Simulation summary

At the SevenNet-l3i5 (machine-learned potential) level, ordered Cd2Ge0.5Si0.5O4 (P3m1) (remark: without LO-TO splitting) shows a highest zone-center phonon frequency of 864 cm-1.

At the optB88-vdW level, 1T-S2Sn shows a calculated band gap of 1.14 eV. Experiment gives it a band gap of 2.1 eV (berndtite).

According to PBE, AlNbO4 (P21/c) (remark: doubtful) has a mean electron effective mass of 1.10 m_e.

According to PBEsol, CrN (I4/mmm) has an elastic Debye temperature of 765.9 K.

According to PBEsol, ordered Si0.5Ge2.5N4 (R-3m) ([11-20]–[1-100] shear strain: +6.75%) has a calculated band gap of 1.48 eV.

At the revPBE level, a sheet of BiSbTe3 (+1.5% biaxial strain in its plane) shows a calculated smallest direct gap of 1.041 eV.

According to PBE, Co3GeSi2Ti3 (P-6) ((0001)-plane biaxial strain: +1%) has a volume of 13.3 Å³/atom.

At the optB86b-vdW level, TaTi3Si4 (Pmmm) shows a density of states within about 0.2 eV of the Fermi level of 0.605 states/eV per atom.

At the PET-OMAD-S (machine-learned potential) level, AlAsGa2Sb2 (P3m1) shows a formation energy of -0.18 eV/atom.

According to PBEsol, Ba2LaO6Ru (P-1) (under uniaxial strain of +1% in the [100] direction) (remark: doubtful: the gap is so narrow that the bands may be crossed or inverted) has a calculated band gap of 0.11 eV.

At the PBE level, O2SnZn (Pm) shows a calculated band gap of 0.68 eV.

At the r²SCAN level, NbSe2Te2W (P-6m2) shows a density of states within about 0.2 eV of the Fermi level of 0.561 states/eV per atom.

At the r²SCAN level, GaSe (I4/mcm) shows a volume of 23.8 Å³/atom. When GaSe (P63/mmc) is measured, the volume is 24.24 Å³/atom (diffraction).

At the r²SCAN+rVV10 level, AlMnNi (P63/mmc) (under uniaxial strain of +2% in the [1-100] direction) shows a net magnetic moment of 1.29 μB/atom.

According to SevenNet-l3i5+D3(BJ) (machine-learned potential), AsB4N3 (P-6m2) (remark: doubtful: it relaxed to a cell whose proportions differ from the given one's by over 8%) has a formation energy of 0.21 eV/atom.

According to PBE, ordered In1.5Ga0.5O3 (R32) (R32 atomic arrangement with 50% mixed pairs) has a calculated band gap of 1.12 eV.

At the r²SCAN+D3(BJ) level, SnSiO4 (Cmmm) shows a mean electronic relative permittivity of 3.870.

According to PBEsol, CoFeNiPt (Pmmm) has a density of states within about 0.2 eV of the Fermi level of 0.717 states/eV per atom, a spin polarisation near the Fermi level of -42.46 % and a largest spin moment on one atom of 2.830 μB.

At the PBE level, a 2D sheet of CdI2 shows an ionization energy of 6.23 eV.

According to RPBE, GeNi3Si2 (Pmm2) has a density of states within about 0.4 eV of the Fermi level of 0.303 states/eV per atom.

According to PET-OMat-S (machine-learned potential), In3LiPt2 (R3m) has a bulk modulus of 75 GPa.

According to PBEsol, Ru4Ir3 (P3m1) (at 12 GPa) has a change in volume of -2.985 %.

According to WC, cubic O3W has a volume of 13.8 Å³/atom. Experiment gives O3W (P21/c) a volume of 13.22 Å³/atom (diffraction).

At the LDA level, MgO2Sn (P4mm) (at 2 GPa) shows a calculated smallest direct gap of 1.801 eV.